First-principles data

Formula	Symmetry	Case	experiment	Method	Calculated E_g^dir [eV]
YTaO4	Cmmm	-	YTaO4 (C2/c): band gap 5.0 eV (transmittance)	GW (G0W0@PBE)	4.282
Mg2GeSiO6	Cc	[010] axis strained by +3.6%, remaining dimensions unchanged	-	HSE06@PBE	5.497
ordered In0.5Ga0.5P	Cm	[100] axis strained by +1.5%, remaining dimensions unchanged	unstrained In0.5Ga0.5P (alloy, F-43m): band gap 1.9 eV (298 K, direct, random alloy (disordered Ga/In))	r²SCAN+D4	1.019
LiHTa2O6	R3	10 GPa	-	optB88-vdW	3.616
Ge2Sc2Te5	P-3m1	-	-	B3LYP	1.540
Cd2SeTe	Pmc21	-	-	PBEsol	0.486
LiCoOSe	R3m	at 6 GPa	-	HSEsol	3.162
SiGe	Ama2	+0.8% uniaxial strain along [100]	-	PBE0	1.698